Computed values

r2SCAN predicts that W-site Nb (site 1 of 5) in ordered WGe₀.₂Si₁.₈ (space group I4mm) (20% Nb) has a lattice parameter a of 3.232 Å, a c-axis lattice parameter of 39.64 Å, an average bond length at the dopant site (10 nearest neighbors) of 2.667 Å and a ΔV/V (per-atom volumes) of 1.606 %.

r2SCAN predicts that the gold tin antimonide AuSnSb (space group P3m1) has a lattice parameter a of 4.130 Å and a c-axis lattice parameter of 5.077 Å.

r2SCAN predicts that C-site Si in orthorhombic Mo₂C (12.5% Si) has a lattice parameter a of 4.769 Å, a length of lattice vector b of 6.103 Å, a c-axis lattice parameter of 5.343 Å, an average bond length at the dopant site (6 nearest neighbors) of 2.336 Å and a ΔV/V (per-atom volumes) of 4.075 %.

r2SCAN gives intermetallic Hf₂TiNi₂ (space group Immm) a lattice parameter a of 3.319 Å, a length of lattice vector b of 5.769 Å, a c-axis lattice parameter of 8.565 Å, a ρ_calc of 10.58 g/cm3, an average nearest-neighbor distance ⟨dNN⟩ of 2.493 Å and a minimum distance between any two atoms of 2.361 Å.

r²SCAN+D3(BJ) gives Br substituting for S (site 1 of 3) in Sn2S3Se (space group P3m1) (1 in 12) a lattice parameter a of 3.727 Å, a c-axis lattice parameter of 12.13 Å, an average bond length at the dopant site (3 nearest neighbors) of 2.861 Å and a ΔV/V (per-atom volumes) of 2.005 %.

r2SCAN gives Au-site Cu in intermetallic Au₃In₄ (space group I-43d) (1 in 12) a lattice parameter a of 8.439 Å, an average bond length at the dopant site (8 nearest neighbors) of 2.847 Å and a ΔV/V (per-atom volumes) of -1.000 %.

In experiments on SrPdAs (P63/mmc), a = 4.242, c = 9.01 Å (295 K, powder XRD). PBEsol predicts that the strontium palladium arsenide SrPdAs (space group P6₃/mmc) has a lattice parameter a of 4.245 Å, a c-axis lattice parameter of 8.872 Å, a ρ_calc of 6.451 g/cm3, an average nearest-neighbor distance ⟨dNN⟩ of 2.736 Å and a minimum distance between any two atoms of 2.451 Å.

r2SCAN predicts that F substituting for O (site 3 of 4) in BaSc2HfO6 (space group Pmc21) (8.33% F) has a lattice parameter a of 8.243 Å, a length of lattice vector b of 5.415 Å, a c-axis lattice parameter of 5.727 Å, an average bond length at the dopant site (2 nearest neighbors) of 2.346 Å and a ΔV/V (per-atom volumes) of 1.303 %.

r2SCAN gives intermetallic Co₂Pt₃Ni₄ (space group C2/m) a lattice parameter a of 11.03 Å, a length of lattice vector b of 3.594 Å and a c-axis lattice parameter of 5.900 Å.

r2SCAN predicts that Te-site Br (site 1 of 3) in hafnium telluride Hf₅Te₈ (space group C2/m) (1 in 16) has a lattice parameter a of 13.30 Å, a length of lattice vector b of 8.089 Å, a c-axis lattice parameter of 9.553 Å, an average bond length at the dopant site (4 nearest neighbors) of 3.026 Å and a ΔV/V (per-atom volumes) of -0.700 %.

r2SCAN gives In-site Zn (site 1 of 5) in intermetallic Ba₂AgIn₇ (space group C222) (1 in 21) a lattice parameter a of 6.951 Å, a length of lattice vector b of 6.958 Å, a c-axis lattice parameter of 11.97 Å, an average bond length at the dopant site (4 nearest neighbors) of 2.720 Å and a ΔV/V (per-atom volumes) of -1.200 %.

r2SCAN gives LiNi2Si (space group Fm-3m) a lattice parameter a of 5.485 Å.

PBEsol predicts that O-site S (site 1 of 7) in PbFe₂P₄O₁₄ (space group P-1) (1 in 28) (remark: not the ground state) has a lattice parameter a of 4.878 Å, a length of lattice vector b of 7.108 Å, a c-axis lattice parameter of 8.090 Å, a mean dopant–nearest-neighbour distance of 2.007 Å and a ΔV/V (per-atom volumes) of 4.581 %.

r2SCAN predicts that vanadium-site Fe in wolframite-type InVO₄ (1 in 4) has a lattice parameter a of 4.720 Å, a length of lattice vector b of 5.596 Å, a c-axis lattice parameter of 4.954 Å, an average bond length at the dopant site (6 nearest neighbors) of 1.855 Å and a ΔV/V (per-atom volumes) of -0.812 %.

r2SCAN gives Al-site Tl (site 2 of 2) in ordered In₀.₅Ga₀.₁₂₅Al₀.₃₇₅P (space group Cm) (1 in 6) a lattice parameter a of 13.99 Å, a length of lattice vector b of 8.094 Å, a c-axis lattice parameter of 7.007 Å, an average bond length at the dopant site (4 nearest neighbors) of 2.579 Å and a ΔV/V (per-atom volumes) of 1.846 %.

r2SCAN gives intermetallic BaPtCu (space group P-6m2) a lattice parameter a of 4.354 Å and a c-axis lattice parameter of 4.509 Å.

r2SCAN predicts that In substituting for Al in Y2Cu4AlGe3 (space group P-4m2) (1 in 4) has a lattice parameter a of 4.014 Å, a c-axis lattice parameter of 10.44 Å, an average bond length at the dopant site (4 nearest neighbors) of 2.570 Å and a ΔV/V (per-atom volumes) of 1.249 %.

PBEsol gives Ge-site Mn in tungsten germanide WGe₂ (space group I4/mmm) (1 in 18) a lattice parameter a of 3.298 Å, a c-axis lattice parameter of 8.210 Å, an average bond length at the dopant site (10 nearest neighbors) of 2.688 Å and a ΔV/V (per-atom volumes) of -0.227 %.

PBEsol gives the zirconium vanadium selenide ZrVSe₄ (space group P2₁) a lattice parameter a of 5.563 Å, a length of lattice vector b of 6.538 Å and a c-axis lattice parameter of 6.559 Å.

r2SCAN gives ordered In₂.₅Al₀.₅N₂As (space group P3m1) a lattice parameter a of 3.664 Å and a c-axis lattice parameter of 18.89 Å.

r2SCAN gives Al-site Zn (next to 1 As and 3 Sb) in ordered In₀.₂₅Al₀.₇₅As₀.₂₅Sb₀.₇₅ (space group Pm) (1 in 12) a lattice parameter a of 7.511 Å, a length of lattice vector b of 4.310 Å, a c-axis lattice parameter of 7.575 Å, an average bond length at the dopant site (4 nearest neighbors) of 2.610 Å and a ΔV/V (per-atom volumes) of -0.486 %.

r2SCAN gives Hg-site Sb (site 2 of 4) in cadmium mercury telluride Cd₃Hg₄Te₇ (space group Cm) (1 in 8) a lattice parameter a of 33.26 Å, a length of lattice vector b of 4.644 Å, a c-axis lattice parameter of 6.684 Å, an average bond length at the dopant site (4 nearest neighbors) of 3.034 Å and a ΔV/V (per-atom volumes) of 2.124 %.

r2SCAN gives Li substituting for Ni in Ca2NiAgC (space group P4/mmm) (25% Li) a lattice parameter a of 5.131 Å, a c-axis lattice parameter of 3.717 Å, an average bond length at the dopant site (2 nearest neighbors) of 2.048 Å and a ΔV/V (per-atom volumes) of 2.532 %.

r2SCAN gives the yttrium rhodium nickel silicide YRh₂NiSi₂ (space group Imma) a lattice parameter a of 7.129 Å, a length of lattice vector b of 9.069 Å and a c-axis lattice parameter of 5.561 Å.

r2SCAN gives Pb3S2Se (space group P4/mmm) a lattice parameter a of 4.276 Å and a c-axis lattice parameter of 18.13 Å.

r2SCAN predicts that Cd₂SnS₂Se (space group P3m1) has a lattice parameter a of 3.998 Å and a c-axis lattice parameter of 9.793 Å.

r2SCAN predicts that Zr₆CO (space group R32) has a lattice parameter a of 5.694 Å and a c-axis lattice parameter of 31.76 Å.

rev-vdW-DF2 gives GeSb₂Te₄ (space group R3m) a lattice parameter a of 4.247 Å and a c-axis lattice parameter of 42.59 Å.

r2SCAN gives Cd substituting for Si (site 2 of 2) in FeSi2 (space group Cmce) (3.12% Cd) a lattice parameter a of 9.883 Å, a length of lattice vector b of 7.760 Å, a c-axis lattice parameter of 7.797 Å, an average bond length at the dopant site (9 nearest neighbors) of 2.559 Å and a ΔV/V (per-atom volumes) of 1.970 %.

r2SCAN gives Pd-site Li (site 3 of 3) in intermetallic Y₃Pd₂Cu (space group P-3m1) (1 in 12) a lattice parameter a of 4.941 Å, a c-axis lattice parameter of 12.13 Å, an average bond length at the dopant site (8 nearest neighbors) of 3.086 Å and a ΔV/V (per-atom volumes) of 0.586 %.

r2SCAN predicts that As-site Sb (site 1 of 2) in hafnium arsenide Hf₂As (space group P31m) (1 in 9) has a lattice parameter a of 7.287 Å, a c-axis lattice parameter of 3.799 Å, an average bond length at the dopant site (9 nearest neighbors) of 2.840 Å and a ΔV/V (per-atom volumes) of 1.863 %.

r2SCAN gives SnGe13 (space group P1) a lattice parameter a of 4.058 Å, a length of lattice vector b of 9.081 Å and a c-axis lattice parameter of 9.944 Å.